Calculated properties

| compound | symmetry | system | theory | remark | result | experiment |
|---|---|---|---|---|---|---|
| trigonal Ga2BP3 | No. 156 | -2.4% uniaxial strain along [0001] | GLLB-SC | - | theoretical band gap Eg 1.40 eV | - |
| tetragonal Ti2Ag2NiCuZn2 | No. 115 | - | HSE06 hybrid DFT | - | theoretical band gap Eg 0.00 eV | - |
| Ag8SF6 | R-3 | - | GGA-PBEsol | - | lowest ω_opt(Γ) (< 0 if imaginary) 29.46 cm^-1 | - |
| orthorhombic CuGeO3 | No. 51 | -1% uniaxial strain along [010] | PBEsol+SOC | not the ground state | net magnetic moment μ 0.20 μB/atom | - |
| diamond (C) | - | - | N12 | - | theoretical band gap Eg 4.38 eV | band gap 5.5 eV (diamond, 298 K) |
| Ta2O5 | Cmmm | +2.4% biaxial strain in the (010) plane | GGA-PBEsol | without LO-TO splitting | highest Γ-point phonon frequency 842 cm^-1 | - |
| tetragonal W2NbB2 | No. 127 | - | LAK | - | theoretical band gap Eg 0.00 eV | - |
| monoclinic Ca2SnGeSe4 | No. 10 | - | DFT-LDA | - | bulk modulus K 60 GPa | - |
| orthorhombic Hf4N4SO | No. 65 | - | r2SCAN meta-GGA | - | max. Γ phonon freq. (computed cell) 802.1 cm^-1 | - |
| tetragonal SrMgCdN2 | No. 107 | - | SCAN+rVV10 | doubtful: the gap is so narrow that the bands may be crossed or inverted | theoretical band gap Eg 0.10 eV | - |
| rhombohedral Cd3Sn2Se4Te | No. 160 | - | PET-OMAD-S (machine-learned potential) | - | V/N 24.8 Å³ per atom | - |
| monoclinic Mo2WSe6 | No. 8 | at 1 GPa | HSE06+D3 | without LO-TO splitting | highest Γ-point phonon frequency 364 cm^-1 | - |
| Cs2CaGeCl6 | Fm-3m | - | HSE12 | - | electron effective mass m* 0.54 m0 | - |
| GeS2 | Fdd2 | - | GGA-PBEsol | - | V/N 27.5 Å³ per atom | volume 24.82 Å³/atom (diffraction) |
| Ca2Ta2O7 | C2/m | - | MACE-MPA-0+D3(BJ) (machine-learned potential) | - | heat of formation -3.23 eV/atom | - |
| tetragonal LaAgMo2O8 | No. 82 | - | MACE-MPA-0 (machine-learned potential) | - | V/N 14.6 Å³ per atom | - |
| tetragonal Be2CdZnTe4 | No. 82 | - | r²SCAN+D4 | - | electron effective mass m* 0.35 m0 | - |
| tetragonal Cs2CdZrO4 | No. 82 | - | GGA-PBEsol | - | average electronic part of the relative permittivity 3.572; n_avg (long-wavelength limit, mean over directions) 1.890; Δn (ne − no) -0.051 | - |
| tetragonal In4AsPSb2 | No. 82 | +2% uniaxial strain along [001], other dimensions held | GGA-PBEsol | - | lowest ω_opt(Γ) (< 0 if imaginary) 45.40 cm^-1 | - |
| chalcopyrite ZnGeP2 | - | -0.5% biaxial strain in the (001) plane | GGA-PBEsol | without LO-TO splitting | highest Γ-point phonon frequency 389 cm^-1 | unstrained ZnGeP2 (I-42d): highest zone-centre phonon 399 cm⁻¹ (optical phonon spectroscopy) |
| BaSr3O4 | P63/mmc | - | rigid-ion Morse (force field) | - | V/N 18.2 Å³ per atom | - |
| BVO4 | I41/amd | - | HSE06 hybrid DFT | - | theoretical band gap Eg 2.40 eV | - |
| A-type Y2O3 | No. 164 | +2.25% uniaxial strain along [1-100], other dimensions held | M06-SX | - | theoretical band gap Eg 6.01 eV | unstrained Y2O3 (Ia-3): band gap 5.8 eV |
| cubic TiFe2Al | No. 225 | - | GGA-PBEsol | - | heat of formation -0.48 eV/atom | - |
| tetragonal InGaAl2N4 | No. 111 | - | r2SCAN meta-GGA | - | V/N 11.8 Å³ per atom | - |
| orthorhombic GaAlAsSb | No. 25 | - | HSE06 hybrid DFT | - | theoretical band gap Eg 0.82 eV | - |
| cubic VMoIr6 | No. 225 | - | GGA-PBEsol | - | bulk modulus K 364 GPa | - |
| monoclinic Rb2Li2ThO4 | No. 12 | +2.25% biaxial strain in the (010) plane | r2SCAN meta-GGA | without LO-TO splitting | highest Γ-point phonon frequency 557 cm^-1 | - |
| Ti5Ru | P4/mmm | - | PET-MAD-S 1.6 (machine-learned potential) | - | elastic constant C44 69.85 GPa; Poisson's ratio from the Hill-averaged bulk and shear moduli 0.288; aggregate compressional wave velocity VP 5.525 km s⁻¹; polycrystalline transverse sound velocity 3.013 km s⁻¹; ΘD (elastic) 392.7 K | - |
| triclinic SrCu2SiS3Se | No. 1 | - | DFT-LDA | - | electron effective mass m* 0.43 m0 | - |
| hexagonal AuCuGa2O4 | No. 187 | at 8 GPa | MACE-MPA-0 (machine-learned potential) | - | V/N 11.4 Å³ per atom | - |
| rhombohedral Sn3C | No. 166 | - | BEEF-vdW | - | V/N 22.2 Å³ per atom | - |